Computed values

crystal	space group	system	measured	functional	remark	result
HfZr<sub>2</sub>TiO<sub>8</sub> (hafnium zirconium titanium oxide)	I-4	V<sub>Zr</sub><sup>0</sup> center (4-fold site), 24-atom cell	-	DFT-PBE	-	calculated widest gap near the Fermi level 2.840 eV; calculated gap between filled and empty levels 0.000 eV
nevskite (BiSe)	P-3m1	neutral Bi vacancy (site 3 of 3), 36-atom cell, Bi-rich	-	SevenNet-l3i5+D3(BJ) (machine-learned potential)	-	formation energy 1.55 eV
SnSe (tin selenide)	-	(110) film, about 11 Å thick	-	DFT (LDA)	doubtful: the k-mesh, or the interpolation on it, may be too coarse	work function 4.27 eV
chalcopyrite MgSiAs2	I-42d	-	-	DFT-PBEsol	-	shear modulus (Hill average) 27.03 GPa; Young's modulus (Hill average) 70.85 GPa; elastic constant C11 99.40 GPa; elastic constant C12 45.32 GPa; elastic constant C13 52.94 GPa; elastic constant C33 67.60 GPa
CdCl<sub>2</sub> (cadmium chloride)	R-3m	sheet, 1 layer	-	r2SCAN+D3(BJ)	-	formation energy -1.33 eV/atom
V<sub>2</sub>MoReS<sub>8</sub> (vanadium molybdenum rhenium sulfide)	-	sheet	-	rev-vdW-DF2	-	calculated band gap 0.00 eV
ordered Ge<sub>0.25</sub>Si<sub>0.75</sub>O<sub>2</sub>	C2/m	V<sub>O</sub><sup>0</sup> center (site 1 of 3), 36-atom cell, from the pure elements	-	MACE-MPA-0 (machine-learned potential)	-	formation energy 5.79 eV
Pt<sub>2</sub>S<sub>2</sub>SeTe	Cm	(010) slab, 7.5 Å film	-	DFT-PBEsol	-	density of states within about 0.2 eV of the Fermi level 0.561 states/eV per atom
Si	Cmcm	-	Si (Fd-3m): volume = 20.02 Å³/atom (298 K, diffraction)	GFN1-xTB (tight binding)	-	volume 22.0 Å³/atom
Ga8Te2Se3S3	P3m1	-	-	PBE+D3(BJ)	doubtful: the cell and its end members may not have kept one structure	energy of mixing from Ga4TeSe3 and Ga4TeS3 in the P3m1 structure 5.205 meV/atom
YScInN<sub>3</sub> (yttrium scandium indium nitride)	I4mm	-	-	SevenNet-l3i5 (machine-learned potential)	-	shear modulus (Hill average) 90.94 GPa; Young's modulus (Hill average) 228.2 GPa; elastic constant C11 289.7 GPa; elastic constant C12 79.03 GPa; elastic constant C13 105.3 GPa; elastic constant C33 236.8 GPa
Ba<sub>4</sub>Y<sub>2</sub>ScInSe<sub>10</sub>	Cm	-	-	DFT (r2SCAN)	-	hole mass (harmonic mean over directions) 0.520 m_e; energy of mixing from Ba2YInSe5 and Ba2YScSe5 in the Cmc21 structure 5.418 meV/atom
NaCl-type LiH	-	-	-	GW (G₀W₀@PBEsol)	-	calculated band gap 4.65 eV
NaGdO2	I41/amd	(001) surface, 8.0 Å film	-	DFT-PBE	-	ionization potential 3.97 eV
BeFeNiSi	F-43m	(110) surface, 3.8 Å film	-	DFT-PBEsol	doubtful	work function 5.00 eV
PdNiSi<sub>2</sub> (palladium nickel silicide)	Pmn2<sub>1</sub>	(100) slab, 10.2 Å film	-	DFT-PBEsol	-	surface energy 1.79 J/m2
Lu<sub>2</sub>Si<sub>4</sub>TaNbO<sub>16</sub>	P-4m2	-	-	DFT-PBEsol	-	formation energy -3.09 eV/atom
Ga<sub>5</sub>AlN<sub>6</sub> (gallium aluminum nitride)	P31m	(10-10) slab, 9.5 Å film	-	DFT-PBEsol	-	surface energy 1.89 J/m2
monoclinic Ag<sub>2</sub>CO<sub>3</sub>	-	(001) slab, 9.8 Å film	-	HSE06@PBE	-	electron affinity 4.89 eV
Mg<sub>2</sub>ZnO<sub>3</sub> (magnesium zinc oxide)	Immm	-	-	DFT-PBE	-	volume 9.8 Å³/atom
HfWO<sub>4</sub> (hafnium tungsten oxide)	Cmmm	-	-	DFT-PBEsol	-	lattice constant a 6.766 Å; lattice constant b 6.941 Å; lattice constant c 3.023 Å; density 9.974 g/cm³; mean distance to the nearest neighbour 2.024 Å; shortest distance between two atoms 1.997 Å
alpha-Zr	P6<sub>3</sub>/mmc	(11-20) slab, 8.0 Å film	Zr (P63/mmc): work function = 4.12 eV (thermionic emission)	BLYP	-	work function 2.78 eV
Bi3SbTe6	Cm	-	-	PBE+D3(BJ)	-	lattice constant a 20.23 Å; lattice constant b 4.349 Å; lattice constant c 7.541 Å; density 7.637 g/cm³; mean distance to the nearest neighbour 3.064 Å; β of the conventional cell 97.11 °
CoBi2Se4	R-3m	sheet, 1 layer	-	rev-vdW-DF2	-	magnetic moment 0.14 μB/atom
InAl<sub>2</sub>P<sub>2</sub>As	P3m1	(11-20) slab, 8.0 Å film	-	DFT-PBE	doubtful: it includes the strain energy of another functional's geometry	surface energy 0.60 J/m2
VS<sub>2</sub> (vanadium sulfide)	P-3m1	sheet, 2 layers	-	DFT (LDA)	-	density of states within about 0.2 eV of the Fermi level 0.698 states/eV per atom
Sc<sub>2</sub>AlGaO<sub>6</sub> (scandium aluminum gallium oxide)	R3	-	-	SevenNet-0 (machine-learned potential)	-	bulk modulus 178 GPa
Fe	Fm-3m	-	-	DFT-PBEsol	doubtful	density of states within about 0.2 eV of the Fermi level 1.626 states/eV per atom; mean Fermi velocity 3.751 10⁵ m/s
WC-type NbN	-	(11-20) slab, 5.9 Å film	NbN (phase not stated): work function = 3.92 eV	DFT-PBE	-	work function 4.01 eV
layered hexagonal AlN	P6<sub>3</sub>/mmc	(10-10) slab, 8.6 Å film	AlN (P63mc): ionisation energy = 9.5 eV (air-exposed epitaxial film, unchanged after sputter and anneal, synchrotron ARUPS)	DFT-PBE	-	ionization potential 4.78 eV
Cd<sub>2</sub>Sn<sub>2</sub>GeO<sub>8</sub>	P-1	Sb<sub>Sn</sub> center, 1 in 4	-	WC	doubtful: it includes the strain energy of another functional's geometry	substitution energy 1.44 eV
ordered Ga<sub>0.75</sub>In<sub>0.25</sub>N	Cm	-	-	DFT-PBE	-	shortest distance between two atoms 1.940 Å